Calculated properties

vacancy-ordered double perovskite rubidium hexachlorostannate was studied in PET-MAD-S 1.6+D3(BJ) (machine-learned potential), where its formation energy per atom equals -1.84 eV/atom. Measurements on Rb2SnCl6 (Fm-3m) find a formation enthalpy of -1529 kJ/mol (powder, 298 K, solution calorimetry).

stishovite (silica) was studied in SevenNet-l3i5 (machine-learned potential), where its formation energy per atom equals -2.60 eV/atom. When it is measured, the formation enthalpy is -874.4 kJ/mol (stishovite, 298 K).

TiRhCoAl in #99 was studied in revPBE (remark: doubtful: it includes the strain energy of another functional's geometry), where its formation energy per atom equals -0.70 eV/atom.

TiSi₃C₄ in #156 was studied in DFT-LDA, where its unit-cell edge length a equals 3.120 Å and its length of lattice vector c equals 10.25 Å.

Within PBE+D3, a neutral missing Se atom (VSe) (site 3 of 4) in aluminum selenide in #146 (periodic cell with 40 atoms) is found to have a calculated E_gap (HOMO-LUMO) of 0.768 eV.

A sheet of WSSe in P-3m1 (4 layers) was studied in WC, where its electron affinity χ equals 4.41 eV.

Fe substituting for Si in YScSi2O7 in C2 (1 in 6) was studied in PBE0, where its calculated E_gap (HOMO-LUMO) equals 3.045 eV, its total spin moment ms of the cell equals 4 Bohr magnetons and its highest spin magnetic moment among all atomic sites equals 3.060 Bohr magnetons.

MnSb4 in C2/m was studied in RPBE, where its net magnetization equals 0.53 Bohr magnetons per atom.

The (001) surface of CoPtSi2 in P21 (14.1 Å film) was studied in DFT (PBE), where its electron work function equals 4.96 eV.

rhombohedral bismuth triiodide in #148 was studied in r²SCAN+D3(BJ) (remark: doubtful: it includes the strain energy of another functional's geometry), where its formation energy per atom equals -0.80 eV/atom. In experiments on it, the formation enthalpy is -150.6 kJ/mol (trigonal, D0_5 type, 298.15 K).

A C dopant on a N site (CN) (site 1 of 8) in ordered Ge₀.₅Si₂.₅N₄ in #6 (doped with 12.5% carbon) was studied in r2SCAN meta-GGA, where its calculated largest Eg near the Fermi energy equals 2.654 eV and its calculated E_gap (HOMO-LUMO) equals 0.000 eV.

A neutral interstitial O atom (Oᵢ) in ZrTaB₄ in #191 (pure-element reservoirs, 24-atom supercell) was studied in WC (remark: doubtful: it includes the strain energy of another functional's geometry), where its formation energy E_f equals 1.80 eV.

Within DFT (PBEsol), a layered alpha-lithium aluminate(112̄0) slab (7.0 Å slab) is found to have a γ_surf of 2.22 J/m2.

A neutral interstitial B atom (Bᵢ) in 2H-niobium disulfide in #194 (periodic cell with 24 atoms) was studied in rSCAN, where its D(E) averaged from about 0.4 eV below to about 0.4 eV above EF equals 0.446 states/eV per atom.

Within r2SCAN meta-GGA, In6AlGaTe8 in Amm2 is found to have a hole effective mass (harmonic mean over directions) of 0.363 m_0 and a mixing enthalpy with respect to Cmcm In₃GaTe₄ and Cmcm In₃AlTe₄ of 0.061 meV per atom.

Within DFT (PBEsol), a zirconium silicate(110) slab in #216 (11.7 Å slab) is found to have a calculated direct gap Eg,dir of 1.199 eV.

Mn₃FeRu₂As₃ in #38 was studied in SevenNet-l3i5 (machine-learned potential), where its atomic volume equals 14.2 Å3/atom.

Within r²SCAN+rVV10, Sn substituting for Ga (11-fold site) in Pt2Ga3 in P-3m1 (16.7% Sn) is found to have a D(E) averaged from about 0.4 eV below to about 0.4 eV above EF of 0.179 states/eV per atom.

A neutral missing Ga atom (VGa) in IGZO in #160 (periodic cell with 28 atoms) was studied in WC, where its total spin moment ms of the cell equals 3 Bohr magnetons and its highest spin magnetic moment among all atomic sites equals 0.540 Bohr magnetons.

Within DFT (PBE), Mg3ZnS4 in P-43m is found to have a mass per unit volume of 2.479 g/cm3, an average nearest-neighbor distance ⟨dNN⟩ of 2.411 Å, a unit-cell edge length a of 5.631 Å, a mean separation ⟨d⟩ between zinc and its 4 closest neighbors of 2.383 Å and a mean separation ⟨d⟩ between magnesium and its 4 closest neighbors of 2.457 Å.

Within HSE06 hybrid DFT, the (110) surface of Ga2S3 in Imm2 (13.7 Å film) is found to have a calculated electronic band gap of 3.50 eV. Measurements on bulk Ga2S3 (Cc) find a band gap of 2.8 eV.

A Zr dopant on a Hf site (ZrHf) in Hf₂TiN₃ in #139 (1 in every 10 substituted) was studied in DFT (PBEsol), where its D(E) averaged from about 0.4 eV below to about 0.4 eV above EF equals 0.355 states/eV per atom.

An Au dopant on a Cu site (AuCu) in L10 NiCu (1 in every 16 substituted) was studied in DFT (PBEsol) (remark: doubtful), where its D(E) averaged from about 0.4 eV below to about 0.4 eV above EF equals 1.124 states/eV per atom.

An Ag dopant on a Bi site (AgBi) in KBi₂ in #227 (1 in every 16 substituted) was studied in DFT-LDA (remark: doubtful: the k-mesh, or the interpolation on it, may be too coarse), where its substitution energy equals 0.75 eV.

ScAl3O6 in R3 was studied in DFT (PBEsol), where its formation energy per atom equals -3.19 eV/atom.

Within DFT (PBEsol), NiAgCu₂ in #119 is found to have an atomic volume of 12.4 Å3/atom.

Within DFT (PBEsol), a L10 AuCu(110) slab (8.0 Å slab) (remark: doubtful) is found to have a D(E) averaged from about 0.2 eV below to about 0.2 eV above EF of 0.218 states/eV per atom.

Within PBEsol+D3(BJ), InSbTe₃ in #160 (remark: doubtful: it includes the strain energy of another functional's geometry) is found to have a formation energy per atom of -0.16 eV/atom.

Within DFT (PBE), a Cr dopant on a vanadium site (Cr_V) in vanadium monoxide in #166 (1 in every 16 substituted) is found to have a total spin moment ms of the cell of 1 Bohr magnetons and a highest spin magnetic moment among all atomic sites of 2.765 Bohr magnetons.

A sheet of W2MoS6 in Cm (1 layer) was studied in r²SCAN+D3(BJ), where its electron affinity χ equals 4.10 eV.

An Al dopant on a Si site (AlSi) (site 5 of 5) in ordered TiSi₀.₈₇₅Ge₀.₁₂₅ in #10 (1 in every 14 substituted) was studied in MACE-MPA-0 (machine-learned potential), where its substitution energy equals 0.16 eV.

a gallium nitride(101̄0) slab (11.0 Å slab) was studied in DFT (PBE), where its electron affinity χ equals 3.98 eV. In experiments on it, the electron affinity is 4.06 eV ((10-10) face, scanning tunnelling spectroscopy in vacuum).